| formula | symmetry | system | theory | remark | result | experiment |
|---|---|---|---|---|---|---|
| Mg₆Te₅S | Pm | - | r2SCAN+D3(BJ) | - | electron effective mass 0.26 m_0 | - |
| AlNi₂ | I4/mmm | - | r2SCAN | - | mean atomic volume 11.3 Å3/atom | - |
| KAlS₂ | P-4m2 | - | WC | - | mean atomic volume 25.8 Å3/atom | - |
| TiGeSi₂O₈ | Immm | - | PBEsol | - | mean atomic volume 8.9 Å3/atom | - |
| L21 TiCo₂Al | - | +3.6% biaxial strain in the (001) plane, other dimensions held | PBEsol | - | electronic density of states near the Fermi level (within about 0.2 eV) 0.472 states/eV per atom; mean Fermi speed 2.889 10⁵ m/s; spin polarization P close to the Fermi level 71.39 %; maximum local spin moment 0.616 μ_B; ΔE vs. the undeformed cell 39.52 meV per atom; average in-plane stress (tensile positive) 13.59 GPa | unstrained TiCo2Al (Fm-3m): ordered moment 0.35 μB (for Co) |
| Ca₂SrI₆ | P-62m | - | WC | doubtful | mh* (harmonic average over directions) 2.776 m_0 | - |
| In₅AlAs₆ | P-4m2 | - | PBEsol | without LO-TO splitting | highest Γ-point phonon frequency 337 cm⁻¹ | - |
| InGaAsSb | Pmm2 | -4.5% uniaxial strain along [100] | MACE-MPA-0+D3(BJ) (machine-learned potential) | - | lowest optical phonon frequency at Γ (imaginary shown as negative) 30.56 cm⁻¹ | - |
| CuAu₂Zn | I-4m2 | - | HSE06 | - | calculated electronic band gap 0.00 eV | - |
| RuSi₂ | Fm-3m | - | MACE-MPA-0 (machine-learned potential) | - | lowest optical phonon frequency at Γ (imaginary shown as negative) 217.4 cm⁻¹ | - |
| ZrMoGe₂Si₂ | C2/m | - | HSE06 | doubtful: it includes the strain energy of another functional's geometry | formation energy from the elements -0.30 eV/atom | - |
| In5P3As2 | C2 | - | PBEsol | - | calculated electronic band gap 0.17 eV | In5P3As2 (alloy, F-43m): band gap 0.93 eV (film, 4 K, photoluminescence) |
| inverse perovskite Ti₃InN | - | +3% uniaxial strain along [001] | LDA | - | mean atomic volume 14.0 Å3/atom | - |
| CsKSeS | P3m1 | - | MACE-MPA-0 (machine-learned potential) | - | lowest optical phonon frequency at Γ (imaginary shown as negative) 65.06 cm⁻¹ | - |
| Ti₃Pd₃GeSi₂ | P-62m | - | optB86b-vdW | - | mean atomic volume 15.1 Å3/atom | - |
| hexagonal ZnTe | P6₃mc | -1.2% biaxial strain in the (10-10) plane | Stillinger-Weber (force field) | - | ΔE vs. the undeformed cell 2.131 meV per atom; average in-plane stress (tensile positive) -1.008 GPa | - |
| CdZr | P4/nmm | - | r2SCAN | - | electronic density of states near the Fermi level (within about 0.2 eV) 0.686 states/eV per atom; mean Fermi speed 4.146 10⁵ m/s; unscreened plasma energy averaged over polarisation directions 4.559 eV; ħω_p,ab 4.891 eV; Drude plasma energy ħω_p along the c axis 3.809 eV; orientation-averaged ρλ product 13.16 10⁻¹⁶ Ω m² | - |
| CaZn₄S₅ | I-4m2 | - | r2SCAN | - | lowest optical phonon frequency at Γ (imaginary shown as negative) 33.00 cm⁻¹; orientationally averaged electronic relative permittivity εr,∞ 5.049; long-wavelength index of refraction (isotropic average) 2.247; birefringence (ne − no) -0.014 | - |
| antiperovskite La₃InO | - | at 1.5 GPa | HSE06 | - | lowest optical phonon frequency at Γ (imaginary shown as negative) 91.38 cm⁻¹ | - |
| Fe₂GeS₄ | I-42m | - | r2SCAN | without LO-TO splitting | highest Γ-point phonon frequency 368 cm⁻¹ | - |
| CaZr₂SeO₈ | Cmmm | - | PBEsol | - | low-frequency dielectric constant 24.3 | - |
| LiN₃ | C2/m | - | HSE06 | - | mean atomic volume 11.0 Å3/atom | - |
| Sr₂Si₃Al₅ | P-4m2 | - | r2SCAN+rVV10 | doubtful | electronic density of states near the Fermi level (within about 0.2 eV) 0.369 states/eV per atom | - |
| MoS2 | P63mc | - | r2SCAN+rVV10 | - | mean atomic volume 17.8 Å3/atom | MoS2 (R3m): volume 17.73 Å³/atom (diffraction) |
| Au₂TiF₆ | P-31m | - | HSE06 | doubtful: it relaxed to a cell whose proportions differ from the given one's by over 8% | calculated electronic band gap 2.32 eV | - |
| Ca3Ag | P-6m2 | - | MACE-MPA-0 (machine-learned potential) | - | second-order elastic constant C44 10.89 GPa; polycrystalline Poisson's ratio ν (Hill average) 0.349; aggregate compressional wave velocity VP 3.409 km/s; transverse wave speed cT in a polycrystalline solid 1.643 km/s; θD from the mean sound velocity 165.9 K | - |
| Cd2Zn2S3Se | Cmm2 | - | r2SCAN0 | - | calculated electronic band gap 3.19 eV | - |
| RuPb | Pm-3m | - | HSE06 | doubtful | electronic density of states near the Fermi level (within about 0.2 eV) 0.195 states/eV per atom | - |
| W3MoSe2Te6 | P3m1 | - | r2SCAN+rVV10 | - | formation energy from the elements -0.25 eV/atom | - |
| In2AlGaP3As | Cm | - | r2SCAN | - | mean atomic volume 23.5 Å3/atom | - |
| CsSrGaCl₆ | P312 | - | PBEsol | without LO-TO splitting | highest Γ-point phonon frequency 267 cm⁻¹ | - |
| NbRuIrCo | Pmmm | - | SCAN | - | calculated electronic band gap 0.00 eV | - |